Simulation summary

DFT-HSE06 gives tetragonal Y₃GaTe₂ (I4/mmm, no. 139) a calculated energy gap of 0.00 eV.
DFT-HSE06 gives rhombohedral NaBiTe₂ (R3̄m, no. 166) a calculated energy gap of 1.59 eV.
DFT-HSE06 predicts that monoclinic CuSbS₃ (P2₁/c, no. 14) has a calculated energy gap of 1.53 eV.
DFT-HSE06 gives monoclinic ScGe₃Te₆ (P2₁/m, no. 11) a calculated energy gap of 0.00 eV.
DFT-HSE06 gives SrGeTeO6 (P312) a calculated energy gap of 5.18 eV.
In experiments on AgGaTe2 (I-42d), the band gap is 1.32 eV. HSE06+D3 predicts that tetragonal AgGaTe₂ (silver gallium ditelluride) (I4̄2d, no. 122) has a calculated energy gap of 1.39 eV.
DD-r2SCANH with spin-orbit coupling predicts that cubic Na₃AsSe₃ (P2₁3, no. 198) has a calculated energy gap of 3.37 eV.
an optimally tuned hybrid with spin-orbit coupling predicts that orthorhombic AgTaP₂O₆(P₂O₇) (P2₁2₁2₁, no. 19) has a calculated energy gap of 5.86 eV.
DFT-HSE06 predicts that monoclinic Na₂CN₂ (sodium carbodiimide) (C2/m, no. 12) has a calculated energy gap of 4.56 eV.
DFT-HSE06 gives orthorhombic LaZn₃As₃ (Pnma, no. 62) a calculated energy gap of 0.43 eV.
DFT-HSE06 gives hexagonal Ba₃(BO₃)P (P6₃/mmc, no. 194) a calculated energy gap of 2.27 eV.
optB86b-vdW predicts that orthorhombic SiAsS (Pnna, no. 52) has a calculated energy gap of 2.24 eV.
DFT-r2SCAN predicts that DySnSbO6 (P312) (remark: 4f levels left out) has a calculated energy gap of 3.77 eV.
DFT-HSE06 predicts that orthorhombic NaSi₂N₃ (Cmc2₁, no. 36) has a calculated energy gap of 5.76 eV.
G0W0 with spin-orbit coupling gives BaZn2O3 (Immm) a calculated energy gap of 3.57 eV.
DFT-r2SCAN predicts that Th3Pd12Hg (Im-3m) has a calculated energy gap of 0.00 eV.